Crystal	Symmetry	Case	Functional	Remark	Result	expt.
Cu2ZnSnS4	I-42m	O substituting for S, 1 in 16	MACE-MPA-0 (machine-learned potential)	-	energy of substitution -0.79 eV	-
Cd4ZnS4Te	Imm2	neutral S vacancy (site 4 of 4), 30-atom cell	HISS	-	computed largest energy gap near the Fermi level 1.426 eV; computed E$_{gap}$ (HOMO-LUMO) 1.426 eV	-
tetragonal YbAu$_2$Si$_2$ (ytterbium gold silicide)	I4/mmm	(100) face, 10.6 Å film	r²SCAN+SOC	doubtful: it includes the strain energy of another functional's geometry	γ$_{surf}$ 1.14 J/m2	-
Cu4BiP10	R3m	-	vdW-DF3-opt2	-	DOS within ~0.4 eV of E$_F$ 0.155 states/eV per atom	-
tetragonal SnS (tin sulfide)	I4/m	(100) face, 16.6 Å film	WC	-	ionization potential 5.07 eV	SnS (Pnma): ionisation energy = 4.71 eV (single crystal, (100) face, XPS valence band edge and secondary electron cutoff)
rhombohedral CHf$_2$Sb	R$\bar{3}$m	B-for-C substitution, 1 in 7	r²SCAN+SOC	-	DOS within ~0.4 eV of E$_F$ 0.510 states/eV per atom	-
cubic V$_6$MoSi (vanadium molybdenum silicide)	Pm$\bar{3}$	-	LAK	-	DOS within ~0.4 eV of E$_F$ 0.837 states/eV per atom	-
tetragonal Sr$_2$NiH$_5$ (strontium nickel hydride)	I4mm	(100) face, 10.3 Å film	r²SCAN+rVV10	-	electron work function 2.39 eV	-